## rock-salt ZnTe (#225)
PBE results
B0: 56 GPa
experiment: ZnTe (F-43m): bulk modulus 51 GPa

## orthorhombic Mn3AuZn2 (#65)
MACE-MPA-0 (machine-learned potential) results
B0: 103 GPa

## cubic Sc3AlSi (#221)
PBE results
B0: 62 GPa

## rhombohedral Bi2ScAlO6 (#146)
SevenNet-l3i5 (machine-learned potential) results
B0: 107 GPa

## monoclinic Sn2GeSiO8 (#12)
SevenNet-l3i5 (machine-learned potential) results
B0: 183 GPa

## orthorhombic AuAg12In3 (#47)
PET-OMAD-S (machine-learned potential) results
B0: 103 GPa

## orthorhombic BaPbSn2O6 (#25)
PBEsol results
B0: 140 GPa

## EuPd2PAs (P4mm)
SevenNet-l3i5 (machine-learned potential) results
B0: 105 GPa

## Co3Pt2Ni3 (P4mm)
EAM (force field) results
B0: 200 GPa

## trigonal MgCd2Te3 (#156)
PET-OMat-S (machine-learned potential) results
B0: 35 GPa

## tetragonal Zr2TiSiO8 (#119)
rigid-ion Morse (force field) results
B0: 231 GPa

## orthorhombic MnFe3Co2Ni2 (#69)
PET-OMat-S (machine-learned potential) results
B0: 167 GPa

## trigonal AuGa2 (#164)
r2SCAN results
B0: 70 GPa

## cubic ScGaO3 (#221)
PBEsol results
B0: 120 GPa

## rhombohedral Ga2Al3P2As3 (#160)
MACE-MPA-0 (machine-learned potential) results
B0: 82 GPa

## tetragonal RuAl2 (#139)
PBE results
B0: 166 GPa

## Sr2ScNbO6 (P4/mmm)
MACE-MPA-0 (machine-learned potential) results
B0: 147 GPa

## LuCrAsS (P4/nmm)
PET-OMat-S (machine-learned potential) results
remark: doubtful: it relaxed to a cell whose proportions differ from the given one's by over 8%
B0: 45 GPa

## tetragonal HfTi3Se8 (#121)
GFN1-xTB (tight binding) results
remark: doubtful
B0: 74 GPa

## monoclinic CrFe4 (#12)
MACE-MPA-0 (machine-learned potential) results
B0: 186 GPa

## trigonal Cd2ZnS3 (#156)
MACE-MPA-0 (machine-learned potential) results
B0: 54 GPa

## tetragonal SnTi3Se8 (#81)
PET-MAD-S 1.6 (machine-learned potential) results
B0: 13 GPa

## rhombohedral CrHfC2 (#166)
SevenNet-0 (machine-learned potential) results
B0: 191 GPa

## tetragonal TaAlN (#129)
PBE results
B0: 149 GPa